Computed values

tetragonal ordered Sn0.5Si0.5O2 (I-4, tetragonal) / PBE+U / average volume per atom 17.1 A^3/atom
rock salt GeSe (Fm-3m, cubic), at a pressure of 1.5 GPa / MACE-MPA-0 (machine-learned potential) / average volume per atom 22.2 A^3/atom [measured: GeSe (Pnma) at ambient pressure: volume = 22.91 Å³/atom (diffraction)]